Computed values

| compound | symmetry | case | method | result | expt. |
|---|---|---|---|---|---|
| BaPbRu2O6 | Imm2, No. 44 | - | DFT (LDA) | magnetic moment 0.30 μB/atom | - |
| ZrTaCSi | R3m, No. 160 | - | DFT (PBE) | volume 15.1 Å³/atom | - |
| In6PAs2Sb3 | Cm, No. 8 | biaxially strained by -0.5% in the (100) plane | MACE-MPA-0 (machine-learned potential) | volume 26.7 Å³/atom | - |
| Ni3Ga4 | C2/m | - | DFT (PBEsol) | lattice constant a 11.41 Å; lattice constant b 3.768 Å; lattice constant c 4.772 Å; density 7.685 g/cm³; mean distance to the nearest neighbour 2.399 Å; β of the conventional cell 106.6 ° | - |
| IGZO | R3m, No. 160 | - | GW (G0W0 from PBEsol) | calculated smallest direct gap 2.906 eV | InGaZnO4 (R-3m): band gap = 3.27 eV (powder, optical gap) |
| Mg2ZnPd | Fm-3m | - | WC | volume 16.3 Å³/atom | - |
| ZrPtS4 | P2/m, No. 10 | +3% strain along [010], no Poisson relaxation | vdW-DF-C09 | electron effective mass 0.47 m_e | - |
| ScCrH2 | Pmmm | on the lattice of ScVH2 | DFT (LDA) | density of states within about 0.2 eV of the Fermi level 0.621 states/eV per atom; mean Fermi velocity 2.727 10⁵ m/s; spin polarisation near the Fermi level 2.25 %; largest spin moment on one atom 2.408 μB | - |